| crystal | symmetry | system | observed | functional | remark | result |
|---|---|---|---|---|---|---|
| 2H-tin disulfide | - | - | bulk modulus 29 GPa (berndtite, single crystal, linear P-V fit to 5 GPa, static compression) | revPBE+D3, under hydrostatic pressure | - | bulk modulus 36 GPa |
| alpha-quartz-type gallium arsenate | #152 | - | formation enthalpy -1.739 eV/atom (298 K) | BEEF-vdW | - | formation energy per atom -1.47 eV/atom |
| Ba₃Ta₂Se₉ | #14 | - | - | PBE0 | - | formation energy per atom -1.47 eV/atom |
| HfAu₃ | #59 | - | - | r2SCAN-L | - | lattice parameter along the a axis 4.859 Å; b-axis length 6.111 Å; cell parameter along the c axis 4.943 Å |
| KYbSiS₄ | #4 | - | a = 6.316, b = 6.557, c = 8.571 Å (single crystal, 298 K, single-crystal X-ray diffraction, on the paper's own axes) | rVV10 | - | lattice parameter along the a axis 6.463 Å; b-axis length 6.581 Å; cell parameter along the c axis 8.473 Å; β 107.99 ° |
| antifluorite magnesium plumbide | - | - | a = 6.81 Å (anti-fluorite, 298 K) | HSE06 hybrid DFT | - | lattice parameter along the a axis 6.835 Å |
| LiInS2 | Pna21 | on the r2SCAN structure | band gap 3.57 eV (orthorhombic wurtzite-type (beta-NaFeO2 type), single crystal, 300 K, optical absorption edge) | an optimally tuned hybrid with spin-orbit coupling | - | calculated minimum direct band gap 4.01 eV |
| Sr2Si5N8 | Pmn21 | - | - | AM05 | - | lattice parameter along the a axis 5.709 Å; b-axis length 6.845 Å; cell parameter along the c axis 9.344 Å |
| zircon-type lutetium orthovanadate | #141 | - | - | r2SCAN+D3 | the highest polar mode's | ωTO(Γ) 834 cm^-1 |
| Sr₃Cr₂O₈ | #166 | - | Sr3Cr2O8 (monoclinic, orbitally ordered, C2/c): saturation moment per atom 0.1515 μB (single crystal, in a saturating field, 1.5 K, pulsed high-field magnetisation) | HSEsol | - | total magnetic moment per atom 0.15 μB per atom |
| demicheleite-(I) (bismuth sulfoiodide) | - | based on the r²SCAN-rVV10 crystal structure | smallest direct gap 1.63 eV (room-temperature photoluminescence peak) | an optimally tuned hybrid with spin-orbit coupling | - | calculated minimum direct band gap 1.95 eV |
| barium zinc pyrophosphate | #2 | - | - | B3LYP | - | static εr 9.1 |
| chromium(II) fluoride | #14 | - | - | PBE+D3 | D3 may have made this false; in its own antiferromagnetic order | total magnetic moment per atom 0.00 μB per atom |
| half-Heusler GdPdBi | - | - | - | BEEF-vdW | - | elastic modulus C33 107 GPa; elastic modulus C44 32.2 GPa; elastic modulus C66 32.2 GPa |
| potassium fluoride | #225 | at the r2SCAN geometry | band gap 10.7 eV (rocksalt) | DD-RSH-CAM | - | calculated minimum direct band gap 12.74 eV |
| hexagonal lanthanum oxide | - | - | a = 3.94, c = 6.13 Å (hexagonal) | RPBE | - | lattice parameter along the a axis 3.964 Å; cell parameter along the c axis 6.289 Å |
| Rb₄Ge(P₂S₆)₂ | #15 | - | volume 27.35 Å³/atom (293 K, diffraction) | rVV10 | - | volume per atom 26.9 Å^3/atom |
| rhombohedral boron carbide | - | - | - | HSE06 hybrid DFT | - | elastic modulus C33 555 GPa; elastic modulus C44 157 GPa; elastic modulus C66 206 GPa |
| hexavanadium tridecaoxide | #12 | - | - | MS2 | - | spin moment of vanadium 0.75 Bohr magnetons; spin moment of oxygen 0.14 Bohr magnetons |
| bismuth thiophosphate | #73 | - | a = 10.601, b = 11.112, c = 19.661 Å (diffraction, on the paper's own axes) | HSE06 hybrid DFT | - | lattice parameter along the a axis 11.216 Å; b-axis length 10.700 Å; cell parameter along the c axis 20.108 Å |
| MnPt | P4/mmm | - | - | BEEF-vdW | in its own antiferromagnetic order | total magnetic moment per atom 0.00 μB per atom |
| scheelite-type sodium periodate | - | - | refractive index 1.705 (powder, at 589 nm, in the basal plane, grain immersion in white light) | revPBE | of the electrons alone, at long wavelengths | optical index n 1.67; optical birefringence 0.0446 |
| tellurobismuthite (bismuth telluride) | - | - | volume 33.95 Å³/atom (diffraction) | r2SCAN+D3 | - | volume per atom 35.0 Å^3/atom |
| Tm2ZnS4 | Pnma | - | band gap 3.6 eV (olivine type) | r2SCANh | 4f levels left out | calculated electronic band gap 3.38 eV |